compound; symmetry; functional; result; measured
Mg2VRh5B2; P4/mbm; r²SCAN; "largest magnetic moment from the spin density integrated over an atomic sphere 0.66 μB; energy of the lowest competing magnetic order relative to the lowest altermagnetic order -0.6 meV per magnetic atom"; -
intermetallic VPd9Sn2; P4/mmm; r²SCAN; largest magnetic moment from the spin density integrated over an atomic sphere 1.70 μB; -
Sc6PS2; C2/m; r²SCAN; largest magnetic moment from the spin density integrated over an atomic sphere 0.16 μB; -
Ca3Mn2O6 (calcium manganese oxide); I4/mmm; r2SCAN+U; largest magnetic moment from the spin density integrated over an atomic sphere 3.06 μB; -
intermetallic Y2FeNi; Amm2; r²SCAN; largest magnetic moment from the spin density integrated over an atomic sphere 2.66 μB; -
intermetallic Sc3CoCu2; Cmmm; r²SCAN; largest magnetic moment from the spin density integrated over an atomic sphere 1.33 μB; -
AuVSe2 (gold vanadium selenide); P63/mmc; r²SCAN; largest magnetic moment from the spin density integrated over an atomic sphere 1.52 μB; -
ScVCl6 (scandium vanadium chloride); C2/c; r2SCAN+U+rVV10; largest magnetic moment from the spin density integrated over an atomic sphere 1.75 μB; -
EuTa2O6 (europium tantalum oxide); P4/mmm; r²SCAN; largest magnetic moment from the spin density integrated over an atomic sphere 6.66 μB; -
galaxite (MnAl2O4); -; r2SCAN+U; largest magnetic moment from the spin density integrated over an atomic sphere 4.01 μB; ordered moment 3.7 μB (spinel, for Mn, neutron diffraction)
LaMn6Ge6 (lanthanum manganese germanide); Amm2; r²SCAN; largest magnetic moment from the spin density integrated over an atomic sphere 3.54 μB; -
CaGeIrO6; P-31c; r²SCAN; largest magnetic moment from the spin density integrated over an atomic sphere 1.07 μB; -
GdMnGe; Pnma; r²SCAN; "largest magnetic moment from the spin density integrated over an atomic sphere 7.26 μB; energy of the lowest competing magnetic order relative to the lowest altermagnetic order -33 meV per magnetic atom"; -
Ca2HfWO6 (calcium hafnium tungsten oxide); P21/c; r2SCAN+U; "largest magnetic moment from the spin density integrated over an atomic sphere 0.92 μB; energy of the lowest competing magnetic order relative to the lowest altermagnetic order -7.1 meV per magnetic atom"; -
Ti4RhIn3; P4/mmm; r²SCAN; largest magnetic moment from the spin density integrated over an atomic sphere 0.59 μB; -
Mo2Fe3Ni; P63/mmc; r²SCAN; "largest magnetic moment from the spin density integrated over an atomic sphere 2.47 μB; energy of the lowest competing magnetic order relative to the lowest altermagnetic order -188 meV per magnetic atom"; -
CuMg2TeO6; P1; r2SCAN+U; largest magnetic moment from the spin density integrated over an atomic sphere 0.73 μB; -
intermetallic VPd6Au; P4/mmm; r²SCAN; largest magnetic moment from the spin density integrated over an atomic sphere 1.30 μB; -
intermetallic NbV2Ga; P4/mmm; r²SCAN; largest magnetic moment from the spin density integrated over an atomic sphere 1.82 μB; -
V6PdGa; Pm-3; r²SCAN; largest magnetic moment from the spin density integrated over an atomic sphere 0.84 μB; -
KAg2FeV2O8; P-3; r2SCAN+U; largest magnetic moment from the spin density integrated over an atomic sphere 4.03 μB; ordered moment 3 μB (for Fe, 1.5 K, neutron powder diffraction)
SnNbI6 (tin niobium iodide); C2/m; r2SCAN+rVV10; largest magnetic moment from the spin density integrated over an atomic sphere 0.84 μB; -
V5Ni4Pd; P4/mmm; r²SCAN; largest magnetic moment from the spin density integrated over an atomic sphere 0.69 μB; -
Sc4ZrPd; P4/mmm; r²SCAN; largest magnetic moment from the spin density integrated over an atomic sphere 0.33 μB; -
LaScFe2Ge2C; Cm; r²SCAN; largest magnetic moment from the spin density integrated over an atomic sphere 2.01 μB; -
FeSbO2; R-3m; r2SCAN+U; largest magnetic moment from the spin density integrated over an atomic sphere 3.87 μB; -
BaSrAm2O6 (barium strontium americium oxide); P21/m; r²SCAN; "largest magnetic moment from the spin density integrated over an atomic sphere 4.62 μB; mean spin-splitting energy over the uppermost 1 eV of the occupied bands 0.002 eV; mean spin-splitting energy over the first 1 eV of the unoccupied bands 0.001 eV; energy of the lowest competing magnetic order relative to the lowest altermagnetic order 4.4 meV per magnetic atom"; -
CsGdMgTe3; Cmcm; r2SCAN+rVV10; "largest magnetic moment from the spin density integrated over an atomic sphere 7.03 μB; energy of the lowest competing magnetic order relative to the lowest altermagnetic order -1.0 meV per magnetic atom"; -
Mn5Pd4Pt; Pmmm; r²SCAN; largest magnetic moment from the spin density integrated over an atomic sphere 4.12 μB; -
intermetallic Ti2AuIn; P4/mmm; r²SCAN; largest magnetic moment from the spin density integrated over an atomic sphere 0.85 μB; -
intermetallic Co2ZnAl3; P4/mmm; r²SCAN; largest magnetic moment from the spin density integrated over an atomic sphere 0.83 μB; -
BiCrTiO6; P42nm; r2SCAN+U; "largest magnetic moment from the spin density integrated over an atomic sphere 2.39 μB; mean spin-splitting energy over the uppermost 1 eV of the occupied bands 0.034 eV; mean spin-splitting energy over the first 1 eV of the unoccupied bands 0.043 eV; energy of the lowest competing magnetic order relative to the lowest altermagnetic order 0.0 meV per magnetic atom"; -